Crystal  Space group  Method  Electron band mass [m_0]  observed
C26H22Br2N2O4  P-1  r2SCAN+rVV10  4.10  -
Ag2RbCs3As2  Pm  r2SCAN+rVV10  0.42  -
PrBO3  Pnma  r2SCAN  1.90  -
WCaBa2N4  Pbca  r2SCAN  1.20  -
TlCl  Cmcm  r2SCAN+rVV10  0.35  TlCl (CsCl structure, Pm-3m): electron mass = 0.56 m_e (polaron mass, R point)
C20H17N3O3  P1  r2SCAN+rVV10  13.00  -
kyanite (Al2SiO5)  P-1  r2SCAN  0.42  -
CsB9H14  P-1  r2SCAN  3.80  -
Sr3Al4O9  P-1  r2SCAN  0.45  -
NbN  I41md  r2SCAN  0.53  -
TiRbCsTe3  C2/m  r2SCAN+rVV10  3.30  -
NbNaS6  Cc  r2SCAN  4.30  -
Pu2BiK3Te6  C2/m  r2SCAN+rVV10  13.00  -
Cr2GaTlO8  P-3m1  r2SCAN  5.10  -
Ga2PbI6  R3  r2SCAN+rVV10  0.98  -
TiSrO3  Imma  r2SCAN  0.71  TiSrO3 (Pm-3m): electron mass = 1.5 mₑ (a cyclotron mass, at a low temperature, by quantum oscillations, on electron-doped single crystals)
Ga2HgPo4  I-4  r2SCAN+rVV10  0.03  -
Tl4SrMn3F12  Im-3m  r2SCAN+U  0.57  -
Ag2BaSiS4  I222  r2SCAN  0.30  -
Bi3SBr7  P3m1  r2SCAN+rVV10  0.49  -
CeCaK2Te4  P2/m  r2SCAN+rVV10  42.00  -
RhYO3  C2/c  r2SCAN  2.50  -
Tl2Zn(H2P2O7)2·2H2O  P-1  r2SCAN  1.10  -
NiFeSe4  P21/c  r2SCAN  0.53  -